DFT results

[DFT (PBEsol)] monoclinic Zn6SSeTe4 (Cm, monoclinic): V/N = 26.1 Å3/atom
[MACE-MPA-0 (machine-learned potential)] 15R-zinc sulfide (R3m, rhombohedral): V/N = 20.3 Å3/atom [observed: volume = 19.85 Å³/atom (15-layer polytype, diffraction)]
[SCAN] AgCd (Pm-3m), +2.25% biaxial strain in the (001) plane: V/N = 18.4 Å3/atom [observed: unstrained AgCd (Pm-3m): volume = 18.46 Å³/atom (diffraction)]
[PET-OMat-S (machine-learned potential)] orthorhombic ordered Ga0.5Al0.5Bi (Pmm2, orthorhombic): V/N = 33.8 Å3/atom